Simulation summary

- Mg2SiO4 [P-3m1]: RPBE+D4 calculated widest gap in the density of states around EF 4.912 eV, calculated energy gap between occupied and unoccupied states 4.912 eV [expt.: Mg2SiO4 (forsterite, Pnma): band gap 8.8 eV]
- LiOs2AgO6 [R32], point defect C_{O} (next to 1 Li and 2 Os), substituted fraction x = 1/24: MACE-MPA-0 (machine-learned potential) substitutional energy 2.66 eV
- Ta5Si3 [Fmmm], As substituting for Si (9-fold site), 1 in 12: GGA-PBEsol a-axis lattice constant 9.201 Å, cell length b 9.225 Å, lattice constant c 11.83 Å, mean distance between the dopant and its 9 nearest neighbours 2.609 Å, per-atom volume change ΔV/V0 0.350 %
- Ag4WO4 [I4/mmm]: PET-OMat-S+D3(BJ) (machine-learned potential) mean atomic volume 14.2 A^3/atom
- WIrO4 [P-421m]: GGA-PBEsol mean atomic volume 11.0 A^3/atom
- Mg2CdZnS4 [P3m1]: GGA-PBE a-axis lattice constant 4.030 Å, lattice constant c 13.12 Å, crystal density 3.192 g cm⁻³, mean nearest-neighbor separation 2.438 Å, shortest interatomic distance 2.356 Å
- Li2FeNiO4 [I-4m2], neutral Ni vacancy, 32-atom cell: GGA-PBEsol mean outward relaxation of the nearest neighbours around the defect 0.115 Å, largest atomic shift in the host crystal 0.132 Å
- Ti5SiN8 [I-4], neutral Li interstitial, 28-atom cell: r²SCAN calculated widest gap in the density of states around EF 1.258 eV, calculated energy gap between occupied and unoccupied states 0.000 eV
- ordered Hf0.5Ti0.5S2, neutral point defect Vac_{Ti} in a sheet, 36-atom supercell, referenced to the pure elements: optB86b-vdW (remark: doubtful: it includes the strain energy of another functional's geometry) E_f 7.87 eV
- Zr3CN2 [P-1], point defect P_{C}, substituted fraction x = 1/4: GGA-PBEsol (remark: doubtful: it includes the strain energy of another functional's geometry) substitutional energy 1.18 eV
- In2AlP2Sb(010) surface [Imm2], slab thickness = 10.6 Å: PBE0@PBE calculated lowest direct bandgap 1.966 eV
- ZrTiSeS3O2, two-dimensional (2D) nanosheet: LDA (remark: doubtful) electron affinity (EA) 4.84 eV
- WSSe [P-3m1]: PBE0@PBE calculated widest gap in the density of states around EF 1.881 eV, calculated energy gap between occupied and unoccupied states 1.881 eV [expt.: WSSe (P3m1): optical gap 1.84 eV (film, 1 layer, photoluminescence band centre)]
- SnSb2Te4 [R-3m], sheet, 2 layers: LDA (VWN) calculated Eg 0.40 eV
- ThSe3 (thorium triselenide) [P21/m]: LDA (remark: doubtful) direction-averaged hole mass mh (harmonic mean) 1.298 mₑ
- Sn3Se2S2O2, two-dimensional (2D) nanosheet: HSE03 calculated Eg 2.29 eV
- Zr3CN [R3c], neutral point defect Vac_{N}, 30 atoms per supercell: GGA-PBEsol density of electronic states g(E) within roughly 0.4 eV on either side of the Fermi level 0.617 states/eV per atom
- gamma-indium(II) selenide, neutral point defect Vac_{Se} (site 1 of 2), in the selenium-rich limit, using a cell of 28 atoms: SevenNet-l3i5+D3(BJ) (machine-learned potential) E_f 2.00 eV
- cubic tungstia, neutral point defect Vac_{O}, 32 atoms per supercell: HSE06 calculated widest gap in the density of states around EF 1.580 eV, calculated energy gap between occupied and unoccupied states 0.000 eV, net μ_spin per cell 0.001 μB, maximum site-projected spin moment 0.005 μB [expt.: WO3 (P21/c): band gap 2.8 eV (n-type)]
- In2Ga2PAs3 [R3m], (11-20) surface, 10.2 Å film: GGA-PBE (remark: doubtful: it includes the strain energy of another functional's geometry) γ_surf 0.42 J/m^2
- TiSiC2(11-20) surface [P3m1], slab thickness = 8.0 Å: GGA-PBE calculated lowest direct bandgap 0.845 eV
- La2Sb [I4/mmm], As substituting for Sb, 1 in 10: r²SCAN density of electronic states g(E) within roughly 0.4 eV on either side of the Fermi level 1.007 states/eV per atom
- CsRbClI(11-20) surface [R3m], slab thickness = 5.1 Å: GGA-PBE E_vac − E_VBM 5.32 eV
- wurtzite AlP [P63mc], (10-10) surface, 10.1 Å film: vdW-DF-cx (remark: doubtful: it includes the strain energy of another functional's geometry) γ_surf 1.00 J/m^2